When CSiO4 (space group P-6m2) is calculated with DFT (PBE) (remark: doubtful), the directionally averaged hole effective mass (harmonic mean) is 1.915 m0.
We ran PET-OMAD-S+D3(BJ) (machine-learned potential) on In3Ga5N8 (space group P3m1) and found that its atomic volume is 12.7 Å³/atom.
When In4Te2SeS (space group Pm) is calculated with MACE-MPA-0+D3(BJ) (machine-learned potential) (remark: without LO-TO splitting), the highest optical phonon frequency at Γ is 252 cm-1.
When LaBi3 (space group Pm-3m) is calculated with PBE+D3, the atomic volume is 31.3 Å³/atom.
When Ti4NbN5 (space group R-3m) is calculated with DFT (PBE) (remark: doubtful: it includes the strain energy of another functional's geometry), the E_f is -1.59 eV/atom.
When Hf3Zr3N4O6 (space group Cm) ([001]–[100] shear strain: +2.25%) is calculated with DFT (PBEsol), the elastic strain energy is 1.882 meV/atom and the shear stress is 1.929 GPa.
When CuGaSSe (space group Cc) (P = 4 GPa) is calculated with DFT (PBE), the conduction-band effective mass is 0.11 m0.
We ran DFT (LDA) on Hg3Mg3SeTe5 (space group P3m1) and found that its calculated bandgap is 0.32 eV.
We ran DFT (PBE) on Ta2Si (space group Fm-3m) (remark: without LO-TO splitting) and found that its highest optical phonon frequency at Γ is 355 cm-1.
When TiMo3C4 (space group P3m1) is calculated with DFT (LDA), the calculated bandgap is 0.00 eV.
Experimentally, Fe (Im-3m) has a bulk modulus of 169.8 GPa (293 K, soft). We ran DFT (PBE) on Fe (space group Fm-3m) and found that its B0 is 215 GPa.
When Ag2Ga2SSe3 (space group P3m1) is calculated with PBE+D3(BJ), the density of states within about 0.2 eV of the Fermi energy is 0.265 states/eV per atom.
As measured, CdS (F-43m) has a highest zone-centre phonon of 246 cm⁻¹ (film, 4.1 nm, 100 K, in situ resonant Raman). When CdS (space group P3m1) is calculated with DFT (PBE) (remark: without LO-TO splitting), the highest optical phonon frequency at Γ is 281 cm-1.
We ran MACE-MPA-0 (machine-learned potential) on Lu2MoN2O2 (space group P-6m2) and found that its atomic volume is 14.2 Å³/atom.
Experimentally, SrTiO3 (Pm-3m) has a volume of 11.91 Å³/atom (diffraction). We ran SevenNet-l3i5 (machine-learned potential) on SrTiO3 (space group R3m) and found that its atomic volume is 12.4 Å³/atom.
When TiSiC2 (space group R3m) (-2% [0001] uniaxial strain) is calculated with DFT (PBE), the atomic volume is 11.7 Å³/atom.